Simulation summary

In1 Ru1 Sc1 Ta1 (space group P4mm, #99) | BEEF-vdW | ΔE$_{f}$ -0.28 eV per atom
Ca2 Hf1 Ir4 Ti3 (space group C222, #21) | PBEsol | ΔE$_{f}$ -0.64 eV per atom
Co4 Ge3 Si3 Zr6 (space group Amm2, #38) | SevenNet-0 (machine-learned potential) | arithmetic mean of the Voigt and Reuss shear moduli 47.52 GPa | Young's modulus (Voigt–Reuss–Hill average) 129.4 GPa | ν$_{H}$ 0.361 | longitudinal wave speed c$_{L}$ in a polycrystal 5.604 km s⁻¹ | transverse sound velocity v$_{t}$ of the polycrystalline aggregate 2.611 km s⁻¹ | Θ$_{D}$ (elastic) 346.2 K
scandium niobate (ScNbO$_{4}$) (space group Cmmm, #65), [100] axis strained uniaxially by +0.8% | evGW0@r2SCAN | calculated minimum direct band gap 3.909 eV [measured: unstrained ScNbO4 (monoclinic wolframite-type, P2/c): band gap = 4.8 eV (powder, UV-vis diffuse reflectance)]